DFT results

compound	symmetry	case	method	remark	result	measured
Ba2SiS4	Ama2, #40	-	TM	doubtful: it includes the strain energy of another functional's geometry	formation energy -1.7 eV per atom	-
CF4 phase II	-	biaxial ε∥ = +0.5%, (001) plane	r2SCAN+rVV10	-	energy relative to the unstrained cell 0.039 meV/atom; mean in-plane stress, positive in tension 0.104 GPa	-
CrZrAs	Pnma, #62	-	LDA	doubtful: it includes the strain energy of another functional's geometry	formation energy -0.6 eV per atom	-
bcc Al	-	-	PBEsol	-	density of states within about 0.2 eV of the Fermi level 0.423 states/eV per atom; mean Fermi velocity 16.21 10⁵ m/s	-
SnTi3	Pm-3m, #221	+1.12% [110]/[001] shear strain	HISS	-	computed band gap 0.0 eV	-
Hf4CAs	I41md	-	SevenNet-0 (machine-learned potential)	-	lowest optical phonon at the zone centre (negative if imaginary) -43.20 cm⁻¹	-
Mg4CsSbAs2	P4/mmm, #123	-	r2SCAN	-	computed smallest direct gap 1.381 eV	-
ScZn2LiO4	I-42m, #121	-	LDA+U	-	volume 12 Å³ per atom	-
Co2Cu5Ni5	C2/m	-0.75% biaxial strain in the (001) plane	HSE06	-	spin polarisation near the Fermi level -17.00 %; largest spin moment on one atom 2.222 μB	-
BiTh	R-3m, #166	-	PBEsol	-	volume 30 Å³ per atom	-
C16H22Br6F2N2Sn	P-1, #2	-	rVV10	-	volume 12 Å³ per atom	volume 12.91 Å³/atom (296 K, diffraction)
La3FeO6	Cmc21	no spin	LAK	-	computed band gap 0.0 eV	-
InAg4Ba2Ge3	P-4m2, #115	-	r2SCAN	-	elastic constant C33 87.10 GPa; elastic constant C44 32.49 GPa; Poisson's ratio (Hill average) 0.307; longitudinal speed of sound in a polycrystal 3.631 km/s; transverse speed of sound in a polycrystal 1.917 km/s; elastic Debye temperature 221.3 K	-
AgMg2O6Cl	R3, #146	-	EV93	-	reflectance at 589 nm 13.53 %; refractive index at 589 nm 1.218; extinction coefficient at 589 nm 0.845; refractive index at 193 nm 1.851; extinction coefficient at 193 nm 0.537	-
Cl	Cmce, #64	-	PET-OMAD-S+D3(BJ) (machine-learned potential)	doubtful: it relaxed to a cell whose proportions differ from the given one's by over 8%	volume 24 Å³ per atom	volume 28.35 Å³/atom (100 K, diffraction)
Ga3InP2Sb2	Cmm2, #35	-	HSE06	-	computed band gap 0.5 eV	-